| formula | space group | system | experiment | functional | remark | result |
|---|---|---|---|---|---|---|
| monoclinic MoWTe₄ | #12 | isolated sheet, 1 layer | - | rev-vdW-DF2 | - | conduction band minimum below the vacuum level 3.89 eV |
| orthorhombic Cd₃HgS₄ | #38 | point defect Al_{Hg}, 1 in 4 | - | r2SCAN | - | cell parameter a 4.185 angstrom; lattice parameter b 8.308 angstrom; c-axis length 11.69 angstrom; average distance from the dopant site to its 4 nearest neighbors 2.277 angstrom; change in cell volume per atom -0.876 % |
| rhombohedral HgZn₄Se₃Te₂ | #160 | - | - | PET-OMAD-S (machine-learned potential) | - | atomic volume 25.7 Å³/atom |
| Mg2SSe | R-3m | neutral Mg interstitial, 28-atom cell | - | HSE06@PBE | doubtful | theoretical E_LUMO − E_HOMO 0.489 eV |
| monoclinic Fe₄Ni | #12 | (100)-oriented surface, 5.8 Å film | - | MEAM (force field) | - | surface formation energy 2.41 J/m^2 |
| orthorhombic ZrTiSi₂ | #31 | (100)-oriented surface, 3.7 Å film | - | LDA | - | work function 4.25 eV |
| willemite-II silicon nitride | - | point defect C_{N}, 1 in 16 | - | PBEsol | - | energy of substitution 3.35 eV |
| trigonal magnesium silicon nitride | #156 | - | - | PET-OMAD-S (machine-learned potential) | - | atomic volume 10.9 Å³/atom |
| tetragonal CaPd₂Ge₂ | #139 | point defect Bi_{Ge}, under -1.5% of biaxial strain in the (001) plane (on the ordered crystal's own axes), 1 in 10 | - | PET-OMat-S (machine-learned potential) | - | energy of substitution 0.86 eV |
| tetragonal Lu₂VAsO₈ | #119 | - | - | r2SCAN | - | incompressibility 151 GPa |
| monoclinic Ti₇C₂N₅ | #12 | (100)-oriented surface, 9.4 Å film | - | RPBE | - | surface formation energy 1.86 J/m^2 |
| hexagonal Hf₅Ga₃ | #193 | neutral point defect Va_{Hf} (15-fold site), 32-atom cell | - | LAK | doubtful: the average over energy may be far from the value at the Fermi level itself, and can even change the other way | density of states N(E) averaged over approximately EF ± 0.4 eV 0.659 states/eV per atom |
| YTh3 | Pm-3m | - | - | r2SCAN | doubtful | Fermi-surface average of vF 3.618 10⁵ m/s |
| orthorhombic PtPdAuIn | #25 | - | - | PBE | without LO-TO splitting | highest-frequency Γ mode without LO–TO splitting 165 1/cm |
| Sc2InAlO6 | R3 | - | - | r2SCAN | - | theoretical Eg 4.13 eV |
| tetragonal Co₃NiSi₈ | #139 | - | - | PBE | - | density of states N(E) averaged over approximately EF ± 0.4 eV 0.269 states/eV per atom |
| Bi2Sb2S3TeSe2 | Cm | - | - | PET-OMAD-S+D3(BJ) (machine-learned potential) | - | incompressibility 42 GPa |
| trigonal InGa₂As₃ | #156 | neutral point defect Ga_{As} (next to 3 Ga and 1 In), 24-atom cell | - | PBE+D3 | - | theoretical E_LUMO − E_HOMO 0.000 eV |
| GeTe | - | (11-20) film, about 13 Å thick | - | r2SCAN | - | conduction band minimum below the vacuum level 4.10 eV |
| Sc3S2N | Immm | - | - | r2SCAN | - | density of states N(E) averaged over approximately EF ± 0.4 eV 0.410 states/eV per atom |
| rhombohedral Sn₂Si₃C₂Ge₃ | #160 | (11-20)-oriented surface, 7.4 Å film | - | vdW-DF-C09 | - | density of states N(E) averaged over approximately EF ± 0.2 eV 0.296 states/eV per atom |
| trigonal CdZnSe₂ | #156 | point defect Br_{Se} (next to 3 Cd and 1 Zn), 1 in 18 | undoped CdZnSe2 (alloy, F-43m): band gap 2.1 eV (experimental value quoted from Adachi's 2009 compilation) | r2SCAN | - | theoretical widest DOS gap near the Fermi level EF 1.232 eV; theoretical E_LUMO − E_HOMO 0.000 eV |
| trigonal BeMgO₂ | #156 | neutral point defect Be_{Mg}, 36-atom cell | - | PBE | - | theoretical widest DOS gap near the Fermi level EF 4.452 eV; theoretical E_LUMO − E_HOMO 4.452 eV |
| PdPtSTe | R3m | sheet, 1 layer | - | r²SCAN+D3(BJ) | - | formation energy from the elements -0.13 eV atom⁻¹ |